DFT results

We ran r2SCAN+rVV10 on CsRu(CN)3 (P4bm) and found that its V/N is 17 Å3/atom. When Se2 Sn1 Ta1 (P6_3/mmc, No. 194) is calculated with rev-vdW-DF2, the V/N is 24 Å3/atom. When Bi2 F2 O4 Zr1 (I4/mmm, No. 139) is calculated with HSE06, the V/N is 13 Å3/atom. When ordered ZnSe0.25S0.75 (P6_3mc, No. 186) is calculated with r2SCAN, the V/N is 20 Å3/atom. When Ga1 P1 Si2 (I-42d, No. 122) is calculated with r2SCAN, the V/N is 20 Å3/atom. When AgGaGeSe4 (I-4) is calculated with r2SCAN+rVV10, the V/N is 25 Å3/atom. When Cu1 K1 S2 (Cmcm, No. 63) is calculated with r2SCAN, the V/N is 29 Å3/atom. We ran r2SCAN on B6 Na1 Si1 (Cmce, No. 64) and found that its V/N is 9 Å3/atom. When TlPb6BiNiSi6O21 (R3c) is calculated with r2SCAN, the V/N is 15 Å3/atom. Experiment gives MgTe (P63mc) a volume of 32.42 Å³/atom (diffraction). When B8 magnesium telluride is calculated with r2SCAN, the V/N is 26 Å3/atom. When Cs1 Ho2 Te3 (P-3m1, No. 164) is calculated with r2SCAN, the V/N is 35 Å3/atom. When Au2 Ga1 In1 Te4 (I222, No. 23) is calculated with r2SCAN, the V/N is 32 Å3/atom. When Lu2O3 (I213) is measured, the volume is 14.02 Å³/atom (diffraction). When lutetium oxide (R-3c, No. 167) is calculated with r2SCAN, the V/N is 14 Å3/atom. Measurements on TlPF6 (Pa-3) find a volume of 15.64 Å³/atom (diffraction). When thallium hexafluorophosphate (P6_3/mmc, No. 194) is calculated with r2SCAN+rVV10, the V/N is 14 Å3/atom. When NaBaAgSiTe4 (I-4) is calculated with r2SCAN, the V/N is 34 Å3/atom. When Be1 Ni1 Si1 (P4_2/mmc, No. 131) is calculated with r2SCAN, the V/N is 12 Å3/atom. We ran r2SCAN on Hf1 Sc1 Te3 (R-3, No. 148) and found that its V/N is 29 Å3/atom. We ran r2SCAN on Co1 Ir1 Re3 (Cmcm, No. 63) and found that its V/N is 14 Å3/atom. We ran HSEsol on Ag1 Au1 Br2 (C2/m, No. 12) and found that its V/N is 27 Å3/atom. When Sc4TiTaMo4C10 (P2/m) is calculated with r2SCAN, the V/N is 11 Å3/atom. When Cd2 Mg2 Se1 Te3 (C2, No. 5) is calculated with r2SCAN+rVV10, the V/N is 32 Å3/atom. When O18 Pb2 Sn1 Sr3 Ti6 (Amm2, No. 38) is calculated with HSEsol, the V/N is 12 Å3/atom. We ran r2SCAN on ordered Mg0.5Zn0.5S (P-4m2, No. 115) and found that its V/N is 21 Å3/atom. We ran r2SCAN on Ag2 Hg1 Si1 Te4 (I-4, No. 82) and found that its V/N is 32 Å3/atom. We ran r2SCAN on CoPd5 (Cmmm) and found that its V/N is 14 Å3/atom. When Na1 Nb2 Rb1 Se4 (P-3m1, No. 164) is calculated with r2SCAN+rVV10, the V/N is 22 Å3/atom. We ran r2SCAN on Pt6 Sc1 V1 (Fm-3m, No. 225) and found that its V/N is 15 Å3/atom. We ran r2SCAN on AlSnF5 (P21/c) and found that its V/N is 13 Å3/atom. We ran r2SCAN on Ga1 N4 O2 P1 Si2 (I-42d, No. 122) and found that its V/N is 11 Å3/atom. We ran r2SCAN+rVV10 on P1 Sb3 Sn2 Zn2 (C2, No. 5) and found that its V/N is 29 Å3/atom. When Br6 I8 Pt7 (Pnnm, No. 58) is calculated with r2SCAN, the V/N is 36 Å3/atom. When TlBi (P21/m) is calculated with r2SCAN, the V/N is 33 Å3/atom.